Within LDA, W2SSe3 (space group Pmc21) is found to have a calculated smallest direct gap of 1.246 eV.

Within r2SCAN+D3(BJ), the (001) surface of ZnBi (space group Pbca) (8.3 Å film) is found to have a calculated smallest direct gap of 0.328 eV.

Within HSE06@PBE, Pb6SeTe5 (space group P-3m1) is found to have a calculated smallest direct gap of 1.002 eV.

A slab model of the (110) surface of InScYN₃ (about 10 Å thick, with La for the outermost Y) was studied in LAK, where its calculated smallest direct gap equals 0.866 eV.

In the lab, CsI3 (Pnma) shows a band gap of 1.79 eV (single crystal). CsI₃ (space group Pnma) was studied in PBE, where its calculated smallest direct gap equals 1.957 eV.

Experimentally, bulk Y2O3 (cubic, Ia-3) has a band gap of 5.6 eV. The (0001) surface of A-type Y₂O₃ (space group P3̄m1) (5.8 Å film) was studied in PBEsol, where its calculated smallest direct gap equals 4.139 eV.

As measured, InP (P63mc) has a band gap of 1.42 eV (nanostructure, 300 K, photoluminescence). The (11-20) surface of wurtzite InP (space group P63mc) (4.1 Å film) was studied in PBE+D4, where its calculated smallest direct gap equals 2.090 eV.

In experiments on bulk CdSe (P63mc), the band gap is 1.8 eV (0 K). Within HSE06@PBE, the (101̄0) surface of wurtzite CdSe (7.5 Å film) is found to have a calculated smallest direct gap of 2.129 eV.

In the lab, AgInSe2 (I-42d) shows a band gap of 1.24 eV (chalcopyrite). chalcopyrite AgInSe2 (space group I-42d) was studied in LAK, where its calculated smallest direct gap equals 0.632 eV.

The (112̄0) surface of TaSiC₂ (space group R3m) (6.4 Å film) was studied in PBE, where its calculated smallest direct gap equals 0.404 eV.

Measurements on Cd0.8Zn0.2Te (alloy, F-43m) find an optical gap of 1.57 eV (300 K, transmission cut-on energy, optical transmission). ZnCd₄Te₅ (space group R3m) was studied in optB88-vdW, where its calculated smallest direct gap equals 0.644 eV.

The (11-20) surface of Ge2STe (space group R3m) (6.0 Å film) was studied in PBEsol, where its calculated smallest direct gap equals 0.683 eV.

Experiment gives bulk Bi2Te2Se (kawazulite, rhombohedral tetradymite-type, R-3m) a band gap of 0.3 eV (single crystal, 295 K, infrared reflectance with Kramers-Kronig analysis). A sheet of Bi2Te2Se (space group R3m) (1 layer) was studied in PBE+D3(BJ), where its calculated smallest direct gap equals 1.329 eV.

The (010) surface of BiSb (space group P2₁/m) (11.2 Å film) was studied in HSEsol, where its calculated smallest direct gap equals 0.378 eV.

Within HSEsol, ZnMg₃O₄ (space group R3̄m) is found to have a calculated smallest direct gap of 5.097 eV.

A sheet of Sn2S3Se (space group C2/m) (2 layers) was studied in LDA, where its calculated smallest direct gap equals 0.860 eV.